Simulation summary

rev-vdW-DF2 run on Pb3SnO4 (space group Pm), (001) biaxial strain, ε = +2% finished: d_max from O to its first coordination shell = 2.514 Å, (001) out-of-plane strain = -1.011 %
rev-vdW-DF2+U run on ZrVO4 (space group Pmc21), ferromagnetic finished: calculated bandgap = 0.75 eV
WC run on HT-LiCoO2 finished: calculated minimum vertical band gap = 1.156 eV
GGA-PBE run on Ni2TeCS2 (space group P21) finished: E_f = 0.20 eV per atom
RPBE run on TaMn2 (space group P63/mmc) finished: V/N = 13.4 Å³ per atom; vs experiment: volume = 13.26 Å³/atom (diffraction)
LDA run on defect chalcopyrite CdAl2Te4 (space group I-4), (001) biaxial strain, ε = +1.5% finished: lattice parameter a = 6.133 Å, lattice parameter c = 11.49 Å, density = 5.201 g/cm^3, nearest-neighbor distance averaged over all atoms = 2.640 Å, minimum first-shell coordination distance d_min of Al = 2.616 Å, d_max from Al to its first coordination shell = 2.619 Å; vs experiment: unstrained CdAl2Te4 (defect chalcopyrite (uncertain), I-4): a = 6.011, c = 12.21 Å (298 K); unstrained CdAl2Te4 (defect chalcopyrite, I-4): density = 5.1 g/cm³ (structure assignment uncertain)
r²SCAN+rVV10 run on CdI2-type HfS2 finished: V/N = 22.2 Å³ per atom
HSE run on CuI (space group P4/nmm) finished: calculated bandgap = 2.19 eV; vs experiment: CuI (F-43m): band gap = 2.95 eV
SCAN run on LaY (space group P-6m2) finished: V/N = 35.2 Å³ per atom
revPBE run on ordered Cd0.4Zn0.6Se0.8Te0.2 (space group Imm2), (001) biaxial strain, ε = +3% finished: hole eff. mass (directional harmonic avg.) = 0.201 m0, energy relative to the unstrained structure = 7.675 meV atom⁻¹, half-trace of the in-plane stress tensor (compression negative) = 1.384 GPa
GGA-PBEsol run on MgCo6Ge6 (space group P6/mmm), +0.5% biaxial strain in the (10-10) plane finished: lattice parameter c = 7.662 Å, density = 8.152 g/cm^3, nearest-neighbor distance averaged over all atoms = 2.425 Å, minimum first-shell coordination distance d_min of Ge = 2.394 Å, d_max from Ge to its first coordination shell = 2.597 Å, (10-10) out-of-plane strain = -0.316 %; vs experiment: unstrained MgCo6Ge6 (P6/mmm): a = 5.071, c = 7.745 Å (diffraction)
GGA-PBEsol run on monoclinic HfO2, ε_[001] = -3%, uniaxial finished: calculated minimum vertical band gap = 4.250 eV; vs experiment: unstrained HfO2 (monoclinic, P21/c): smallest direct gap = 5.61 eV (powder, 300 K, diffuse reflectance)
MACE-MPA-0 (machine-learned potential) run on Fe3Co6InAl2 (space group Immm), (001) biaxial strain, ε = -3.6% finished: energy relative to the unstrained structure = 45.49 meV atom⁻¹, half-trace of the in-plane stress tensor (compression negative) = -18.10 GPa
rev-vdW-DF2 run on CaSnCdO3 (space group P4mm), using the CaSnZnO3 cell parameters finished: nearest-neighbor distance averaged over all atoms = 2.200 Å, mean distance between the cadmium site and the 4 closest atoms = 2.192 Å
PET-OMat-S (machine-learned potential) run on Nb2CPb (space group P63/mmc) finished: modulus of rigidity (Hill average) = 71.27 GPa, modulus of elasticity (Hill average) = 181.0 GPa, elastic stiffness constant C11 = 236.4 GPa, elastic stiffness constant C12 = 73.70 GPa, elastic stiffness constant C13 = 91.83 GPa, elastic stiffness constant C33 = 192.9 GPa
LDA run on Cu2BiGaO4 (space group P-3m1) finished: lowest optical-branch frequency at the BZ center (negative for an imaginary mode) = 22.80 cm^-1
GGA-PBE run on ordered CuGa0.5Al0.5S2 (space group I-4), using the Cu2GaAlSe4 cell parameters finished: nearest-neighbor distance averaged over all atoms = 2.412 Å, mean distance between the sulfur site and the 4 closest atoms = 2.441 Å
SCAN run on AlB2-type TaB2 (space group P6/mmm), P = 2 GPa finished: calculated bandgap = 0.00 eV; vs experiment: TaB2 (P6/mmm) at ambient pressure: band gap = 0 eV (metallic, no gap)
LDA (VWN) run on ordered W0.5Mo0.5N (space group Pmm2), (100) biaxial strain, ε = -2% finished: N(E) within ~0.2 eV of EF = 0.518 states/eV per atom
SCAN run on PbGa (space group Pm-3m) finished: E_f = 0.16 eV per atom
PBE+U run on Gd2HgSi3 (space group P6/mmm) finished: magnetic moment = 0.00 μB per atom
GGA-PBEsol run on cubic CaZrO3 finished: lowest optical-branch frequency at the BZ center (negative for an imaginary mode) = -181.4 cm^-1
LDA run on Sc2AlN3 (space group C2/c), +1.5% biaxial strain in the (100) plane, other dimensions held finished: calculated bandgap = 0.38 eV
LAK run on ordered CoGa0.5Al0.5 (space group P4/mmm) finished: N(E) within ~0.2 eV of EF = 0.417 states/eV per atom, average Fermi velocity = 2.441 10⁵ m/s